Simulation summary

## Sc2NbAs3 (I4/mmm)
DFT (PBEsol) results
average volume per atom: 18.9 Å³ per atom

## Ca3In3Si2TaO14 (P321)
MACE-MPA-0 (machine-learned potential) results
average volume per atom: 14.2 Å³ per atom

## tetragonal CTe₂ (P4₁2₁2, no. 92), at 2 GPa
rVV10 results
average volume per atom: 24.1 Å³ per atom

## orthorhombic CClN (Pmmn, no. 59), at 3 GPa
HSE06+D3 results
average volume per atom: 17.0 Å³ per atom
measured: CClN (Pmmn) at ambient pressure: volume = 21.63 Å³/atom (diffraction)

## Ir5Au (Cmmm), -1% biaxial strain in the (100) plane
CHGNet 0.3.0 (machine-learned potential) results
average volume per atom: 15.2 Å³ per atom

## orthorhombic Ga₂AlSb₂P (Imm2, no. 44)
r²SCAN+D4 results
average volume per atom: 25.5 Å³ per atom

## monoclinic C₆H₂Cl₂O₄ (P2₁/c, no. 14), at 1.5 GPa
PET-OMat-S+D3(BJ) (machine-learned potential) results
average volume per atom: 11.3 Å³ per atom
measured: C6H2Cl2O4 (P21/c) at ambient pressure: volume = 12.31 Å³/atom (100 K, diffraction)

## orthorhombic TiTaCo₂Al₄ intermetallic (Pmm2, no. 25), +1.5% biaxial strain in the (010) plane
DFT (r2SCAN) results
average volume per atom: 14.2 Å³ per atom

## orthorhombic hafnium palladium nitride (Hf₂PdN) (Cmcm, no. 63)
DFT (r2SCAN) results
average volume per atom: 14.9 Å³ per atom

## rhombohedral Sc₄AgNi₂Li intermetallic (R3̄m, no. 166)
r²SCAN+rVV10 results
average volume per atom: 17.3 Å³ per atom

## Pd6Cu2B (Fm-3m)
DFT (PBEsol) results
average volume per atom: 13.5 Å³ per atom

## CsCl-type RhIn, +3% biaxial strain in the (001) plane
SG4 results
average volume per atom: 16.6 Å³ per atom
measured: unstrained RhIn (Pm-3m): volume = 16.32 Å³/atom (diffraction)